DFT results

r²SCAN gives the (0001) surface plane of Sc$_6$Rh$_8$Pb$_3$ in P3m1 (remark: on the Sc side of (0001), O next to Sc, H to Rh and Sc) a barrier to splitting adsorbed H2O in r2SCAN of 0.06 eV, an energy of H2O's fragments side by side in r2SCAN of -2.51 eV and a transition-state energy for splitting H2O in r2SCAN of -1.04 eV. RPBE predicts that the (0001) surface plane of TiPt$_6$Sn in R-3m (slab: large) has an adsorption energy of H by RPBE of -0.24 eV, an adsorption energy of CO by RPBE of -1.00 eV and an adsorption energy of H less that of CO by RPBE of 0.77 eV. r²SCAN gives spinel GaV$_2$O$_4$ in Fd-3m a shear modulus of 76 GPa and a Young's modulus of 204 GPa. HSE gives iridium trifluoride in Pm-3m a formation energy of -1.33 eV per atom. In the lab, Ir2F6 (R-3c) shows a formation enthalpy of -1013 kJ/mol (0 K). HSE predicts that Ca$_4$PrTb$_3$Al$_4$Te$_{16}$ in P1 (remark: 4f levels left out) has a calculated band gap of 1.90 eV. r²SCAN gives V$_3$Se$_3$S in P2$_1$/m a density of 4.82 g/cm³, an energy above competing phases of 60 meV/atom, a cohesive energy of 4.56 eV/atom and a states at Fermi level of 0.24 per eV per atom. r²SCAN predicts that Ag$_4$Ru$_4$O$_{13}$ in R-3m (remark: the magnetic order is undecided) has a largest atomic moment of 1.31 μB, a magnetisation of 0.18 T, a size of the spin polarisation at Fermi level of 93 % and a lead of parallel spins over the best other order of -39 meV per magnetic atom. HSE gives Ba$_2$Ag(PO$_4$)$_2$ in C2/m a calculated least direct gap of 2.29 eV. r²SCAN gives the (1 0 1) surface plane of La$_3$NbO$_7$ in Cmcm an ionization potential of 5.93 eV. r²SCAN predicts that LiCuGa2O4 in P-3m1 has a bulk modulus of 152 GPa. GGA-PBEsol gives CsCa$_2$Cu$_9$As$_5$ in P-6m2 a formation energy of -0.36 eV per atom. HSE gives BiScO$_4$ in P2/c a calculated band gap of 2.79 eV. r²SCAN predicts that a dilute O solute in Sc6Hf2N7 in P3m1 has a heat of solution of O on N's site of -7.06 eV, a heat of solution of O on N's site at saturation of -0.05 eV and a change of volume by one atom of O on N's site of -1.4 Å³. G0W0 with spin-orbit coupling predicts that AlGeO$_2$(AsO$_4$) in P1 has a calculated band gap of 6.90 eV. r²SCAN predicts that Y$_4$Zr$_3$O$_{12}$ in P-1 has a formation energy of -3.84 eV per atom. r²SCAN predicts that Zr2In in P63/mmc has a volume of 22.4 Å³ per atom.